| compound | symmetry | system | theory | remark | result | lab value |
|---|---|---|---|---|---|---|
| ordered ZnGeP₀.₅As₁.₅ | Amm2 | - | WC | doubtful: it includes the strain energy of another functional's geometry | total energy with respect to the C2-ordered phase 58.62 meV per atom | - |
| U₃Si (triuranium silicide) | I4/mmm | - | r2SCAN+SOC | - | electronic density of states near the Fermi level (within about 0.2 eV) 1.984 states/eV per atom; ΔE (vs. Pm3̄m phase) -30.61 meV per atom | - |
| cinnabar mercury(II) telluride | - | - | r2SCAN+D3(BJ) | - | mass per unit volume 8.721 g cm⁻³; avg. NN distance r_NN 2.723 Å; a-axis length 4.580 Å; cell length c 10.32 Å; mean bond length between the Te site and its 2 nearest neighbours 2.723 Å | HgTe (cubic, F-43m): density = 8.09 g/cm³ |
| ScTa3O9 | Pnma | - | r2SCAN | - | mass per unit volume 8.383 g cm⁻³; avg. NN distance r_NN 1.979 Å; a-axis length 6.276 Å; b 7.482 Å; cell length c 12.35 Å; mean bond length between the Sc site and its 9 nearest neighbours 2.342 Å | - |
| Ge4 Mo1 Ni2 Zr1 | P4mm | - | PBEsol | - | E_f -0.43 eV/atom | - |
| C1 Cl1 N1 | Pmmn | at 1.5 gigapascals | PET-OMat-S+D3(BJ) (machine-learned potential) | without LO-TO splitting | highest phonon wavenumber at q = 0 (without LO–TO splitting) 2249 cm-1 | C1 Cl1 N1 (Pmmn) at ambient pressure: highest zone-centre phonon = 2210 cm⁻¹ (polycrystal, 78 K, Raman) |
| Hf3NiP | Cmcm | - | PBEsol | - | E_f -0.70 eV/atom | - |
| Fe2 Ti1 Zn1 | P4/mmm | - | r2SCAN | doubtful | mean atomic volume 13.2 Å³/atom | - |
| Te2 Tl1 Tm1 | R3̄m | - | PBEsol | not the ground state | magnetic moment per atom 0.40 μB per atom | - |
| Fe1 Pb4 | P4/mcc | in the unit cell of FeSn₄ | PET-OMat-S (machine-learned potential) | doubtful: it relaxed to a cell whose proportions differ from the given one's by over 8% | G_Hill 26.20 GPa; Hill-averaged Young's modulus 70.65 GPa; elastic constant C11 105.1 GPa; elastic constant C12 52.55 GPa; elastic constant C13 64.14 GPa; elastic constant C33 137.3 GPa | - |
| Ca1 Cs2 O4 Sn1 | P1̄ | ordered, space group P2/m | HSE06 | - | a-axis length 6.038 Å; b 3.445 Å; cell length c 7.048 Å; mass per unit volume 5.798 g cm⁻³; avg. NN distance r_NN 2.371 Å | - |
| WRuIr2O8 | Cmm2 | - | PET-MAD-S 1.6 (machine-learned potential) | - | G_Hill 100.0 GPa; Hill-averaged Young's modulus 263.3 GPa; ν (Hill average) 0.316; longitudinal acoustic velocity (polycrystalline average) 6.043 km/s; isotropic aggregate V_S 3.132 km/s; Θ_D (elastic) 471.9 K | - |
| Sb4 Sc5 Se1 | I4/m | [100] axis strained uniaxially by -0.75% | LDA | - | electronic density of states near the Fermi level (within about 0.2 eV) 0.291 states/eV per atom | - |
| Bi1 O6 Sr2 Ta1 | Fm3̄m | in the unit cell of Ba₂BiTaO₆ | vdW-DF-cx | - | electron effective mass 0.56 m0 | - |
| zircon-type ScVO4 | I41/amd | -3% biaxial strain in the (110) plane | HSE06 | - | mean atomic volume 11.4 Å³/atom | unstrained ScVO4 (I41/amd): volume = 11.72 Å³/atom (diffraction) |
| Ba1 H6 Mg1 Sr1 | P3m1 | - | HSEsol | - | computed energy band gap 3.66 eV | - |
| Ba1 H4 O4 P2 | Ccce | [001] axis strained uniaxially by -1% | evGW0@r2SCAN | - | computed energy band gap 8.03 eV | - |
| wurtz-stannite AgCd₂GaS₄ | - | ε_biax = -1.5% in the (001) plane | DD-RSH-CAM | - | computed energy band gap 2.61 eV | unstrained AgCd2GaS4 (orthorhombic, Pmn21): optical gap = 2.15 eV (300 K) |
| PtGeNiSi3 | Pm | - | r2SCAN | - | mass per unit volume 7.518 g cm⁻³; avg. NN distance r_NN 2.366 Å; a-axis length 4.940 Å; b 3.557 Å; cell length c 10.37 Å; β angle of the conventional unit cell 95.51 ° | - |
| C6 Ge3 Ta2 Ti1 | P3m1 | - | r2SCAN | - | elastic constant C33 348.7 GPa; elastic constant C44 57.26 GPa; ν (Hill average) 0.293; longitudinal acoustic velocity (polycrystalline average) 6.380 km/s; isotropic aggregate V_S 3.451 km/s; Θ_D (elastic) 488.4 K | - |
| C4H4O2 | P21 | at 1.5 GPa | GLLB-SC | - | computed energy band gap 5.67 eV | - |
| C₁₁H₁₂FIN₄O₃ | P1 | - | rVV10 | - | mean atomic volume 9.9 Å³/atom | volume = 10.30 Å³/atom (293 K, diffraction) |
| Pt3Ni3PdSi2 | I-4m2 | at 6 GPa | AM05 | - | mean atomic volume 14.1 Å³/atom | - |
| As1 B1 Ba1 S4 | C2/m | - | HSE06 | - | mass per unit volume 3.205 g cm⁻³; avg. NN distance r_NN 2.096 Å; a-axis length 16.07 Å; b 6.107 Å; cell length c 7.582 Å; β angle of the conventional unit cell 102.0 ° | - |